Q: What does r2SCAN+rVV10 give for F6 Gd1 K3 (P21/c, #14)?
A: The binding energy per atom relative to free atoms is 4.79 eV atom⁻¹.

Task: estimate the HSE result for chalcopyrite lithium indium telluride.
Answer: computed VBM–CBM gap 2.29 eV
In experiments on it, the band gap is 1.5 eV (tetragonal, direct).

Q: What does GGA-PBEsol give for wulfenite (lead molybdate) (I41/a, #88)?
A: The elastic modulus C33 is 95.6 GPa, the elastic modulus C44 is 25.5 GPa and the elastic modulus C66 is 40.2 GPa.
Experimentally, it has a C33 of 91.7 GPa (single crystal), a C44 of 26.4 GPa (experiment of Gabrielyan 1975) and a C66 of 33.7 GPa (wulfenite, 298 K).

Task: estimate the HSE result for B6 Br1 K3 O10 (R3m, #160).
Answer: heat of formation -2.46 eV atom⁻¹

Task: estimate the r2SCANh result for Au2 Y1 (I4/mmm, #139).
Answer: volume 20.8 Å³ per atom

Task: estimate the GGA-PBE result for tetragonal bismuth oxide bromide (P4/nmm, #129) (remark: it relaxed far from the starting structure).
Answer: cell length a 3.948 Å and c 9.459 Å
Experimentally, it has a = 3.928, c = 8.116 Å (tetragonal).

Q: What does LAK give for Heusler Co2FeGe (Fm-3m)?
A: The m_spin(Co) is 1.62 Bohr magnetons and the m_spin(Fe) is 3.21 Bohr magnetons.
In experiments on it, the ordered moment is 2.56 μB (for Fe, 5 K, powder neutron diffraction).

Task: estimate the HSE06+D3 result for rhombohedral perovskite praseodymium aluminate.
Answer: elastic modulus C33 449 GPa, elastic modulus C44 139 GPa and elastic modulus C66 115 GPa

Task: estimate the B3LYP result for strontium tetraborate (Pmn21, #31).
Answer: computed VBM–CBM gap 9.37 eV
In experiments on it, the optical gap is 10.33 eV (orthorhombic Pmn21, optical absorption edge).

Q: What does BLYP give for fluorite-type strontium chloride?
A: The cell length a is 7.148 Å.
Measurements on SrCl2 (Fm-3m) find a = 6.977 Å (fluorite type).

Q: What does optB88-vdW give for cubic cesium silver bismuth bromide?
A: The volume is 36.3 Å³ per atom.

Task: estimate the PET-OMATPES (a learned potential that was trained on r2SCAN), at its own relaxed structure and not DFT's result for NbRh3 (Pm-3m).
Answer: heat of formation -0.53 eV atom⁻¹

Q: What does AM05 give for Ba (Im-3m)?
A: The longitudinal velocity of sound is 2.10 km/s, the vT is 1.25 km/s and the ΘD is 99.4 K.
Experimentally, it has a longitudinal speed of sound of 2.16 km/s, a transverse speed of sound of 1160 m/s (295 K) and a Debye temperature of 110 K (bcc).

Q: What does GGA-PBEsol give for CdI2-type MgI2 (P-3m1)?
A: The cell length a is 4.131 Å and the c is 7.032 Å.
Experimentally, it has a = 4.148, c = 6.894 Å (hexagonal).

Q: What does r2SCAN with independent particles and r2SCAN's gap, at long wavelengths give for rock-salt sodium fluoride (Fm-3m, #225) (on the r2SCAN structure)?
A: The RI is 1.35 and the refractive index anisotropy (Δn) is 0.000.
In the lab, NaF (Fm-3m) shows a refractive index of 1.326 (at 589 nm).

Q: What does PBE0 give for lanthanum zirconate pyrochlore?
A: The volume is 14.2 Å³ per atom.
When it is measured, the volume is 14.26 Å³/atom (diffraction).

Task: estimate the SCAN result for post-perovskite CaPtO3.
Answer: cell length a 3.131 Å, unit-cell parameter b 9.874 Å and c 7.330 Å
As measured, it has a = 3.126, b = 9.92, c = 7.351 Å (diffraction, on the paper's own axes).

Task: estimate the BEEF-vdW result for In1 Na1 Se2 (R-3m, #166).
Answer: cell length a 4.062 Å and c 21.125 Å
In experiments on it, a = 3.972, c = 20.89 Å (diffraction).

Q: What does GGA-PBE give for chalcopyrite cadmium germanium phosphide?
A: The high-frequency dielectric constant ε∞ is 13.0.
In the lab, it shows an electronic permittivity of 9.85 (chalcopyrite).

Q: What does an optimally tuned hybrid with spin-orbit coupling give for cubic cesium lead chloride (on the r2SCAN+rVV10 structure)?
A: The computed Eg^dir is 2.35 eV.

Q: What does revTPSS give for Hg3 Se4 Tl2 (C2/c, #15)?
A: The volume is 27.7 Å³ per atom.
In the lab, it shows a volume of 27.26 Å³/atom (293 K, diffraction).

Q: What does HSEsol give for Bi2 Cl3 Cs3 I6 (P-3m1, #164)?
A: The computed VBM–CBM gap is 2.61 eV.
Measurements on it find a band gap of 2.07 eV.

Task: estimate the revPBE+D3 result for PbHfO3 (Pbam).
Answer: isotropic shear modulus 74.7 GPa, Young's modulus of a randomly oriented polycrystal 188 GPa, ν_iso 0.256, elastic modulus C11 205 GPa, elastic modulus C12 85.8 GPa and elastic modulus C13 56.8 GPa

Task: estimate the SCAN result for uranium trisilicide (Pm-3m, #221).
Answer: m_spin(U) 0.00 Bohr magnetons